First-principles data

Calculations on skutterudite IrAs₃ with revPBE+D3 yield a volume of 18.9 A^3/atom. In the lab, it shows a volume of 18.97 Å³/atom (diffraction). Calculations on CuAl2-type Fe₂B with DFT-PBEsol yield a lattice constant c of 4.159 Å. Measurements on it find a = 5.109, c = 4.248 Å (CuAl2 type). Calculations on SbSBr (Pnma) with optB86b-vdW yield a volume of 26.6 A^3/atom. As measured, SbSBr (Pnma) has a volume of 26.18 Å³/atom (diffraction). With r2SCAN+D3, we obtain for PtAs2 (Pa-3) a volume of 17.8 A^3/atom. In the lab, it shows a volume of 17.70 Å³/atom (diffraction). Calculations on AlTi₂C MAX phase with HSEsol yield a volume of 13.5 A^3/atom. With BLYP, we obtain for GdAs (Fm-3m) a lattice parameter a of 5.998 Å. In the lab, it shows a = 5.854 Å. Calculations on Tl₃PS₄ (Pnma) with optB86b-vdW yield a volume of 26.7 A^3/atom. In the lab, it shows a volume of 26.53 Å³/atom (diffraction). With PBE0, we obtain for Na2CdSnS4 (C2) a theoretical E_gap of 3.76 eV.